DFT results

Measurements on Ag2 Ge1 S3 (Cmc21) find a = 11.791, b = 7.079, c = 6.344 Å (diffraction, on the paper's own axes). Measurements on unstrained Ag2 Ge1 S3 (orthorhombic, Cmc21) find a density of 4.828 g/cm³ (calculated from lattice parameters, X-ray). We ran hybrid DFT (HSE06) on Ag2 Ge1 S3 (#36) (uniaxially strained by -3.6% along [010]) and found that its lattice parameter along the a axis is 12.15 Å, its unit-cell parameter b is 6.803 Å, its cell length c is 6.499 Å, its mass density is 4.753 g/cm³, its average nearest-neighbor distance ⟨d_NN⟩ is 2.305 Å and its shortest Ag nearest-neighbour distance is 2.525 Å.
We ran DFT-LDA on C10 Cl4 N4 S4 (#14) (remark: doubtful: it includes the strain energy of another functional's geometry) and found that its E_form is 0.04 eV per atom.